CrPAs (C2/m), (100) surface, 3.6 Å film by SevenNet-0 (machine-learned potential) -> surface energy 0.77 J/m2
LiAg2 (P-3m1, #164), (0001) surface plane, 6.9 Å film by optB88-vdW -> density of states within about 0.2 eV of the Fermi level 0.312 states/eV per atom
ordered Ge0.125Si0.875 (R3, #146), neutral Si on the Ge site (SiGe), 32-atom cell by DFT-PBEsol -> density of states within about 0.4 eV of the Fermi level 0.135 states/eV per atom
Ru11Pt (Pmm2, #25) by DFT (r2SCAN) -> density of states within about 0.4 eV of the Fermi level 0.869 states/eV per atom
K2PtC2 (P-3m1), Cu substituting for Pt, 1 in 6 by PET-OMat-S (machine-learned potential) -> substitution energy 1.29 eV
ordered In0.4Ga0.6P (R3m, #160) by PET-OMat-S (machine-learned potential) -> lowest optical phonon at the zone centre (negative if imaginary) 44.02 cm⁻¹
Cu3TaSe4 (P-43m) by LDA (VWN) -> calculated band gap 1.53 eV [experiment: band gap = 2.36 eV (powder, optical measurement)]
MgZnO2 (P3m1), P substituting for O (next to 3 Mg and 1 Zn), 1 in 18 by DFT (LDA) -> net spin moment of the cell 1 μB, largest spin moment on one atom 0.777 μB
Hf2Ge (I4/mcm, #140), neutral Ge vacancy defect (VGe), 24-atom cell, Hf-rich by MACE-MPA-0 (machine-learned potential) -> formation energy 1.04 eV
Co2SbAsS2 (P21, #4) by DFT-PBE (remark: doubtful: it includes the strain energy of another functional's geometry) -> formation energy -0.37 eV/atom
Co3Fe (Pm-3m, #221), (111) surface plane, 4.0 Å film by DFT-PBEsol -> surface energy 2.53 J/m2
ordered Ga0.2Al0.8P (Cm, #8), As substituting for P (AsP) (site 3 of 5), 1 in 15 by optB88-vdW (remark: doubtful: it includes the strain energy of another functional's geometry) -> substitution energy 0.27 eV